Simulation summary

[DFT-PBEsol] NaSnP [P3m1]: mean atomic volume = 25.3 Å³ per atom
[optB86b-vdW] KGeO6I [P312]: mean atomic volume = 14.9 Å³ per atom
[OFR2] MgH4O2Br2 [C2/m]: mean atomic volume = 15.3 Å³ per atom
[PET-MAD-S 1.6+D3(BJ) (machine-learned potential)] Sc2YAlO6 [R-3]: mean atomic volume = 11.7 Å³ per atom
[DFT-PBEsol] MgSc2SiO6 [R-3]: mean atomic volume = 9.8 Å³ per atom
[r²SCAN+D3(BJ)] ZrTi3Se8 [R-3m]: mean atomic volume = 23.4 Å³ per atom
[PET-MAD-S 1.6 (machine-learned potential)] La7In [Fm-3m], +4.5% uniaxial strain along [110] (remark: doubtful: this method may have relaxed the cell to another structure than the given one): mean atomic volume = 34.0 Å³ per atom
[DFT-PBEsol] MgCdSn2P2As2 [P1], +3% uniaxial strain along [100]: mean atomic volume = 26.5 Å³ per atom
[DFT (LDA)] KAu [Fm-3m]: mean atomic volume = 32.5 Å³ per atom
[DFT-PBEsol] CaCuC2 [Amm2]: mean atomic volume = 12.7 Å³ per atom
[MACE-MPA-0 (machine-learned potential)] orthorhombic Cu3AsS4: mean atomic volume = 18.6 Å³ per atom [experiment: volume 18.46 Å³/atom (diffraction)]
[rigid-ion Morse (force field)] titanite-type CaGe2O5 [C2/c]: mean atomic volume = 11.8 Å³ per atom [experiment: CaGe2O5 (P1): volume 11.28 Å³/atom (diffraction)]
[EAM (force field)] MoPd [Pmma]: mean atomic volume = 16.4 Å³ per atom
[DFT-PBEsol] NbV3C4 [Pmm2]: mean atomic volume = 11.8 Å³ per atom
[TM] ZrRh2 [Fd-3m]: mean atomic volume = 16.3 Å³ per atom
[r²SCAN+rVV10] ZrWSe2Te2 [P2/m]: mean atomic volume = 25.2 Å³ per atom
[SCAN] Ba2MgH6 [P-3m1]: mean atomic volume = 14.0 Å³ per atom
[r²SCAN+D3(BJ)] H [Pa-3], at 4 GPa (remark: doubtful: two programs disagree under rVV10): mean atomic volume = 6.3 Å³ per atom
[DFT-r2SCAN] YHfCu2 [P4/mmm]: mean atomic volume = 18.7 Å³ per atom
[PET-MAD-S 1.6+D3(BJ) (machine-learned potential)] SiP [C2/m], +1.5% uniaxial strain along [010]: mean atomic volume = 20.2 Å³ per atom [experiment: unstrained SiP (Cmc21): volume 20.64 Å³/atom (293 K, diffraction)]
[DFT-PBEsol] CaLiIn5 [P4/mmm]: mean atomic volume = 23.9 Å³ per atom
[DFT-HSE06] Be5Se2Te3 [I-4m2]: mean atomic volume = 20.1 Å³ per atom
[HSEsol] Ni3C [R-3c]: mean atomic volume = 9.3 Å³ per atom
[DFT-HSE06] SnSi4C2Ge3 [Imm2]: mean atomic volume = 17.2 Å³ per atom